DFT results

When Li2 O6 Ta1 V1 in R-3 is calculated with r2SCAN meta-GGA, the cell volume per atom is 9.8 Å³/atom. As measured, Cd3SiO5 (P4/nmm) has a = 6.835, c = 4.954 Å (X-ray diffraction). When tricadmium silicate (Cd3SiO5) in P4/nmm is calculated with DFT (PBEsol), the lattice constant a is 6.817 angstrom, the unit-cell edge length c is 5.020 angstrom, the volumetric mass density is 6.340 g cm⁻³, the average nearest-neighbour interatomic distance is 1.902 angstrom, the shortest bond length from Cd to its first coordination sphere is 2.140 angstrom and the distance from Cd to its farthest first-shell neighbor is 2.467 angstrom. We ran DFT-LDA on Ag2Li4BiSb in P4/nmm (-1% uniaxial strain along [100]) and found that its cell volume per atom is 16.8 Å³/atom. When Ge3 Si2 Sn1 in Imm2 ((001)-plane biaxial strain: -1.2%) is calculated with DFT (PBEsol), the computed bandgap is 0.16 eV.